Calculated properties

According to r2SCAN meta-GGA, a (101) slab of SnV2 (I4/mmm) (9.1 Å thin film) (remark: doubtful) has a calculated band gap of 0.00 eV. According to GGA-PBEsol, the (10-11) surface of TiPt2Al4 (R-3m) (10.9 Å film) has a calculated band gap of 0.00 eV. At the PBEsol+DMFT level, CoSn (Pm-3m) shows a calculated band gap of 0.00 eV. In the lab, CoSn (P6/mmm) shows a band gap of 0 eV (metallic, no gap). According to HSE06 hybrid DFT, a (10-10) slab of Ni2Pd (P-3m1) (6.7 Å thin film) has a calculated band gap of 0.00 eV. According to HSE06 hybrid DFT, the (11-20) surface of Sc4Pt2AuAg (R-3m) (7.0 Å film) has a calculated band gap of 0.00 eV. At the HSE03 level, the (010) surface of V4W5 (C2/m) (8.6 Å film) shows a calculated band gap of 0.00 eV. According to HSE06 hybrid DFT, pseudobrookite Ti2MgO5 has a calculated band gap of 4.43 eV. When it is measured, the band gap is 3.4 eV (pseudobrookite). According to HSE06 hybrid DFT, a (100) slab of Ga2InAs2Sb (I-4m2) (6.3 Å thin film) has a calculated band gap of 0.57 eV. According to HSE06 hybrid DFT, a thin (001)-oriented layer of BiAu (approximately 12 Å thick, with Cu on the outermost Au sites) has a calculated band gap of 0.00 eV. At the HSE06 hybrid DFT level, OsTlOCl4 (C2/m) shows a calculated band gap of 0.00 eV. At the HSE06 hybrid DFT level, the (101) surface of SnGeSe4 (P-42c) (10.1 Å film) shows a calculated band gap of 1.83 eV. At the HSE06 hybrid DFT level, a (110) slab of beta-CuRbC2 (9.5 Å thin film) shows a calculated band gap of 3.13 eV. According to GGA-PBEsol, a (10-10) slab of Zn2Sc2O5 (P-3m1) (8.3 Å thin film) has a calculated band gap of 1.84 eV. At the HSE06 hybrid DFT level, Pb5SSe2Te2 (I4mm) shows a calculated band gap of 0.91 eV. According to DFT-LDA, a (110) film of ScPt2In (about 9 Å thick, with Ga for the outermost In) has a calculated band gap of 0.00 eV. According to HSE12, Fr5Br2I3 (C2/m) has a calculated band gap of 4.78 eV.